(001)-oriented Cu₃ZnTi₂₄Se₄₈I surface [Pm]; r2SCAN+rVV10; surface energy 0.07 J/m²
(0001)-oriented CsSc₂S₃ surface [P3̄m1]; r2SCAN; surface energy 0.35 J/m²
SrGa₂Te₄ [I422]; DD-r2SCANH with spin-orbit coupling; theoretical energy band gap 0.91 eV [expt.: SrGa2Te4 (I4/mcm): band gap = 0.93 eV (powder, 295 K, diffuse reflectance)]
KSc₂OTe₂ [P4/mmm]; r2SCAN; net spin moment 0.00 Bohr magnetons per atom
(001)-oriented Zn₃In₃As₄Te₂ surface [P4̄m2]; r2SCAN (remark: on (001), O next to Zn, H to Te); r2SCAN H₂O(g) dissociative chemisorption barrier 0.64 eV; DFT-r2SCAN reaction barrier for H₂O dissociation from the adsorbed molecular precursor 1.32 eV; H₂O dissociation TS energy (r2SCAN) 0.64 eV; r2SCAN dissociative adsorption energy of H₂O (adjacent fragments) 0.63 eV
Cs6Ga13Ge13As8 [F-43m], (311) surface; r2SCAN+rVV10; surface energy 0.69 J/m²
KAgCO3 [Ibca]; HSE06; theoretical minimum direct energy gap 3.81 eV; theoretical band gap with SOC 3.79 eV
LuCuMg₂W₄O₁₆ [P2/c]; HSE06; heat of formation -2.36 eV/atom
YBi₂O₄I [P4/mmm]; r2SCAN+rVV10 (remark: no self-trapped carrier was found); stabilization energy due to electron self-trapping 0.00 eV
Cs₂AgH₂I₂F₃ [C2]; r2SCAN+rVV10; heat of formation -1.74 eV/atom
iron tellurate [P4₂/mnm]; r2SCAN+rVV10; heat of formation -1.49 eV/atom
Zn₅In₄As₄Te₅ [Cmc2₁]; r2SCAN+rVV10; bulk elastic modulus 55 GPa